Computed values

Hf1 O9 Pb3 Sn2 (Cmmm) was studied in r²SCAN, where its mass density equals 9.529 g/cc, its mean nearest-neighbor separation equals 2.188 Å, its a equals 5.780 Å, its b equals 17.36 Å, its c lattice constant equals 4.105 Å and its average nearest-neighbor distance at the 6-coordinate Sn site equals 2.044 Å. Within revTPSS, ordered In0.5Al0.5Sb (P-4m2) is found to have an electron effective mass m* of 0.05 mₑ. cadmium metaarsenate (P-31m) was studied in PET-OMat-S (machine-learned potential), where its mean atomic volume equals 11.6 Å3/atom. Experiment gives it a volume of 10.91 Å³/atom (293 K, diffraction). Within r2SCAN+rVV10, distrontium iridium tetroxide (I4/mmm) is found to have a density of states within about 0.2 eV of the Fermi energy of 0.500 states/eV per atom. Within GGA-PBE, Co2 Ni1 P2 Rh1 (P-62m) (+2% strain along the [0001] axis, no transverse cell relaxation) is found to have a maximum spin magnetic moment on a single atom of 0.563 μB, an elastic strain energy of 2.813 meV per atom and a uniaxial stress (tension positive) of 3.842 GPa. An atomically thin sheet of S1 Se1 Ti1 (+3% in-plane biaxial strain) was studied in PET-OMat-S (machine-learned potential), where its minimum optical phonon frequency ω_min at the Γ point (imaginary modes negative) equals 28.07 cm-1. Within r²SCAN, Nb1 Si4 Ti2 V1 (Pmmm) ((001) biaxial strain, ε = +1.5%) is found to have a density of states within about 0.2 eV of the Fermi energy of 0.534 states/eV per atom. Within GGA-PBEsol, perovskite yttrium chromite ((100) in-plane biaxial strain of +2%, no out-of-plane cell relaxation) (remark: not the ground state) is found to have a computed bandgap energy of 1.11 eV. YSc3In2N6 (Cm) was studied in WC (remark: doubtful: it includes the strain energy of another functional's geometry), where its ΔEf equals -1.51 eV/atom. Al1 In2 N3 (Cmc2_1) ((100) biaxial strain, ε = +0.75%) was studied in GGA-PBEsol, where its a equals 3.342 Å, its b equals 17.77 Å, its c lattice constant equals 5.533 Å, its mass density equals 6.037 g/cc, its mean nearest-neighbor separation equals 1.985 Å and its shortest In nearest-neighbour distance equals 2.135 Å. Within rev-vdW-DF2, B1 In1 N2 (Cmm2) is found to have a mass density of 4.522 g/cc, a mean nearest-neighbor separation of 1.599 Å, an a of 2.884 Å, a b of 7.107 Å, a c lattice constant of 5.505 Å and an average nearest-neighbor distance at the 3-coordinate In site of 2.018 Å. Within optB86b-vdW, V2SSe3 (P3m1) (-2% biaxial strain in the (0001) plane) is found to have a density of states within about 0.2 eV of the Fermi energy of 0.537 states/eV per atom, a spin polarisation of the electronic states near the Fermi level of -10.86 % and a maximum spin magnetic moment on a single atom of 0.720 μB. Au3 Fe2 Ni3 (Pmmm) was studied in EAM (force field), where its mean atomic volume equals 13.4 Å3/atom. Within GGA-PBE, Mg4Cr2Ag3 (C2/m) is found to have a net magnetic moment μ of 0.00 μ_B/atom. Within SevenNet-l3i5 (machine-learned potential), ordered In0.2Al0.8Sb (Cm) is found to have a bulk modulus K of 43 GPa. Ba4 Cl3 Cu2 P3 (C2/m) was studied in SevenNet-l3i5 (machine-learned potential) (remark: doubtful: it relaxed to a cell whose proportions differ from the given one's by over 8%), where its bulk modulus K equals 19 GPa. Within revTPSS, Ce1 Zr1 (R-3m) ((0001) biaxial strain, ε = +1%) is found to have a density of states within about 0.2 eV of the Fermi energy of 2.238 states/eV per atom and an average Fermi velocity of 2.818 10⁵ m/s. Within rigid-ion Morse (force field), Mg1 O6 Zn5 (P3m1) ([1-100] axis strained uniaxially by +3%) is found to have an elastic strain energy of 3.267 meV per atom and a uniaxial stress (tension positive) of 3.039 GPa. Within GGA-PBEsol, Mg2 O8 Pd3 (P6_3mc) (remark: doubtful: the k-points may have missed a band edge, or a crossing of bands) is found to have an electron effective mass m* of 1.35 mₑ. Bi3 Sb1 Te6 (Pm) ([100] axis strained uniaxially by -2.4%) was studied in SCAN, where its computed smallest direct gap equals 0.382 eV. Within GGA-PBEsol, PtNiSi2 (Pmn21) is found to have a density of states within about 0.2 eV of the Fermi energy of 0.280 states/eV per atom. t-zirconia ((100) biaxial strain, ε = -4.5%) was studied in GGA-PBE, where its mean atomic volume equals 10.9 Å3/atom. In the lab, unstrained ZrO2 (P42/nmc) shows a volume of 11.13 Å³/atom (diffraction). cubic sodium thioantimonate ([111] axis strained uniaxially by +1%) was studied in rev-vdW-DF2 (remark: doubtful: the differences between the cells may be largely numerical noise or rounding), where its mean atomic volume equals 23.0 Å3/atom. When unstrained Na3SbS4 (P-421c) is measured, the volume is 23.39 Å³/atom (diffraction). Within revPBE, mercuric oxide (R3m) is found to have a mean atomic volume of 18.7 Å3/atom. As measured, HgO (Imm2) has a volume of 16.13 Å³/atom (diffraction).